Calculated properties

yttrium chromate(V) in I4_1/amd was studied in r2SCAN+U, where its volume per atom equals 13.2 Å³ per atom. As measured, it has a volume of 13.17 Å³/atom (diffraction).

MoTa in Cmmm was studied in r²SCAN, where its density ρ equals 13.77 g cm⁻³, its formation energy with respect to competing phases equals 94 meV per atom, its cohesive energy (E_coh) equals 6.90 eV/atom and its electronic DOS g(EF) equals 0.70 per eV per atom.

NaCaSi4 in R3m was studied in r²SCAN, where its shear modulus equals 33 GPa and its elastic modulus (E) equals 82 GPa.

Within r²SCAN, the (210) surface of Zr4CoPd in P4/mcc (no spin) is found to have a γ_surf of 1.80 J m-2.

In3AsP2 in Cc was studied in HSE, where its volume per atom equals 26.6 Å³ per atom.

Bi3SbTe6 in Cm was studied in r2SCAN+D4, where its shear modulus equals 17 GPa and its elastic modulus (E) equals 42 GPa.

Within G0W0@HSE06, with spin-orbit coupling where it matters, averaged at 300 K, over all directions, In2GeSe in I-42d (start: HSE06, carriers: electrons) is found to have an average electron effective mass me* from G0W0 of 0.04 m₀.

Ba15PbHf16O48 in Cm was studied in GGA-PBEsol, where its formation enthalpy equals -3.37 eV/atom.

Ru_Sn in SnCdAg2Se2S2 in C2 was studied in the study of a defect (r2SCAN+rVV10, against HSE06's band edges), where its defect formation energy E_f (EF at midgap, most favorable chemical potentials) equals 2.35 eV.

Within r²SCAN, LiInSiO4 in Pnma is found to have a formation enthalpy of -2.50 eV/atom.

Within r2SCAN+rVV10, ZrTa2C2 in Immm is found to have a net magnetic moment μ of 0.00 μB/atom.

The (10-1) surface of Sr5Mo2N7 in P-1 was studied in r²SCAN, where its γ_surf equals 0.92 J m-2.

Fe6NaGe6 in Immm was studied in r²SCAN, where its density ρ equals 7.30 g cm⁻³, its formation energy with respect to competing phases equals 28 meV per atom, its cohesive energy (E_coh) equals 4.08 eV/atom and its electronic DOS g(EF) equals 0.37 per eV per atom.

A (210)-oriented surface of Cr3Si-type OsNb3 was studied in r²SCAN, where its E_vac − EF equals 4.14 eV.

Ag2InAlTe4 in I-4 was studied in HSE06+D3, where its volume per atom equals 30.8 Å³ per atom.

Within r²SCAN, a (010)-oriented surface of CdY3N in Imma is found to have a γ_surf of 1.22 J m-2.

In2Ba3O6 in I4/mmm was studied in HSE, where its theoretical band gap equals 2.10 eV. When it is measured, the band gap is 2.8 eV (tetragonal, powder).

Within r²SCAN, Ga16Sn7ReO32 in Cm (remark: the magnetic order is undecided) is found to have a net magnetic moment μ of 0.05 μB/atom.

PtSe in R-3m was studied in r2SCAN+rVV10, where its formation enthalpy equals -0.32 eV/atom.

CrPtSbO6 in P4_2nm was studied in HSE, where its theoretical minimum vertical gap between the valence and conduction bands equals 3.00 eV, its density ρ equals 8.01 g cm⁻³ and its formation energy with respect to competing phases equals -17 meV per atom.

A (111)-oriented surface of Hg3AuMg4 in P4/mmm was studied in r²SCAN, where its E_vac − EF equals 3.96 eV.

Within r²SCAN, N_i in PtS-type platinous oxide is found to have a binding energy for single-N insertion of -3.27 eV, a ΔV_rel(N_i) of 14.0 Å³ and a change in total magnetic moment of the cell on adding one N atom of 1.02 μB.

Within r²SCAN, PtMg3 in P6_3/mmc is found to have a density ρ of 5.88 g cm⁻³, a formation energy with respect to competing phases of 17 meV per atom, a cohesive energy (E_coh) of 3.31 eV/atom and an electronic DOS g(EF) of 0.48 per eV per atom.

Within the study of a defect (r2SCAN, against HSE06's band edges), Si on P's site in GaAl3P4 in P-43m is found to have a defect formation energy E_f (EF at midgap, most favorable chemical potentials) of 1.39 eV.